Calculated properties

Calculations on Mg2Al2S3Te2 (P-3m1) ((0001) plane strained biaxially by -2.4%) with r2SCAN+D3(BJ) (remark: without LO-TO splitting) yield a top optical phonon of 585 cm-1.
Calculations on B4As3P (Cm) with PBEsol yield a bulk modulus of 148 GPa.
With PBEsol, we obtain for orthorhombic PtSi (Pnma) a volume of 14.9 Å³/atom. As measured, it has a volume of 14.95 Å³/atom (diffraction).
With HSE06, we obtain for Ag2HgSnS4 (I-42m) (+1% strain along [001], no Poisson relaxation) a calculated smallest direct gap of 1.012 eV, an energy relative to the unstrained cell of 0.517 meV/atom and a uniaxial stress, positive in tension of 0.669 GPa. When unstrained Ag2HgSnS4 (wurtzite-stannite, Pmn21) is measured, the band gap is 1.32 eV.
Calculations on ordered HfTe0.5Se0.5 (Imma) with HSE06+D3(BJ) (remark: doubtful: it relaxed to a cell whose proportions differ from the given one's by over 8%) yield an energy of formation of -1.08 eV/atom.
Calculations on Ag2ZnPbS4 (I-4) (-1.5% biaxial strain in the (001) plane) with PET-OMat-S (machine-learned potential) yield a lowest optical phonon at the zone centre (negative if imaginary) of 29.98 cm⁻¹.
With SOGGA, we obtain for Ti5Te (C2/m) (constrained to the Zr5Te lattice) (remark: doubtful: it relaxed to a cell whose proportions differ from the given one's by over 8%) a density of states within about 0.2 eV of the Fermi level of 1.614 states/eV per atom.
With r2SCAN, we obtain for CaZr2Co2 (I4/mmm) a lowest optical phonon at the zone centre (negative if imaginary) of 114.2 cm⁻¹.
Calculations on kesterite Cu2CdGeSe4 with vdW-DF-C09 yield a volume of 23.2 Å³/atom.
With r2SCAN+D3(BJ), we obtain for 1T-PtSe2 (+1.5% strain along [11-20], no Poisson relaxation) a density of states within about 0.2 eV of the Fermi level of 0.138 states/eV per atom, an energy relative to the unstrained cell of 2.631 meV/atom, a uniaxial stress, positive in tension of 2.660 GPa and a mean Fermi velocity of 3.412 10⁵ m/s.
Calculations on KIrSe2 (R3m) with PET-OMat-S (machine-learned potential) yield a lowest optical phonon at the zone centre (negative if imaginary) of 90.91 cm⁻¹, a mean lattice thermal conductivity at 300 K of 6.114 W/(m K), a lattice thermal conductivity across the c axis at 300 K of 8.495 W/(m K), a lattice thermal conductivity along the c axis at 300 K of 1.354 W/(m K) and a mean lattice thermal conductivity at 300 K with a single isotope of each element of 6.199 W/(m K).
Calculations on SrPdZnAl2 (I4mm) with HSE06 yield a bulk modulus of 64 GPa.
Calculations on BaPt3Cu2 (P6/mmm) with rSCAN (remark: doubtful: it includes the strain energy of another functional's geometry) yield an energy of formation of -0.52 eV/atom.
With HSE06, we obtain for SrZnO2 (Cmcm) an energy of formation of -2.15 eV/atom.
Calculations on Mg6In2N (P4/mmm) with PBEsol yield a phonon-limited resistivity at 300 K of 13.2 μΩ cm.
With r2SCAN+D3(BJ), we obtain for ZnPSe2S (P-1) a lowest optical phonon at the zone centre (negative if imaginary) of 49.96 cm⁻¹.
Calculations on Ba2Rh4Ga2AsP (Amm2) with HSE06 yield a volume of 20.8 Å³/atom.
Calculations on Li2PbGeS4 (I-42m) (constrained to the Li2PbGeSe4 lattice) with SOGGA11-X yield a calculated smallest direct gap of 4.644 eV.
Calculations on ordered MgS0.8Te0.2 (I-4) with r2SCAN yield a static permittivity of 6.7.
Calculations on ordered Mg0.5Hg0.5S (Pmn21) (constrained to the MgHgSe2 lattice) with r2SCAN yield a lowest optical phonon at the zone centre (negative if imaginary) of 27.75 cm⁻¹.
Calculations on YLuHgO2 (I4mm) with HSE06 yield a density of states within about 0.2 eV of the Fermi level of 0.166 states/eV per atom.
With r2SCAN+SOC, we obtain for Ta3HfC4 (Pmmm) a volume of 11.4 Å³/atom.
Calculations on AgLaZnIn2 (I4mm) with WC yield a calculated band gap of 0.00 eV.
With PBEsol, we obtain for PdWP2 (P63/mmc) (remark: without LO-TO splitting) a top optical phonon of 391 cm-1.
Calculations on LiAsCO (Cmcm) with r2SCAN+D3(BJ) (remark: without LO-TO splitting) yield a top optical phonon of 1827 cm-1.
Calculations on CaSn2Te3 (P-3m1) with MACE-MPA-0 (machine-learned potential) yield an energy of formation of -0.73 eV/atom.
With HSE06, we obtain for TiWNiAl (F-43m) a density of states within about 0.2 eV of the Fermi level of 1.080 states/eV per atom and a mean Fermi velocity of 2.664 10⁵ m/s.
Calculations on B4P2AsSb (Amm2) with LDA yield a hole mass (harmonic mean over directions) of 0.259 m_e.
With rev-vdW-DF2, we obtain for Hf2ZnIn (P4/mmm) a volume of 19.7 Å³/atom.
With r2SCAN, we obtain for Ti2GeO (R3m) an energy of formation of -1.45 eV/atom.
With HSE06, we obtain for ZnZrRuRh (F-43m) (remark: without LO-TO splitting) a top optical phonon of 196 cm-1.
With Stillinger-Weber (force field), we obtain for CdZn3S4 (Amm2) (-1.6% biaxial strain in the (001) plane) an energy relative to the unstrained cell of 3.849 meV/atom and a mean in-plane stress, positive in tension of -1.815 GPa.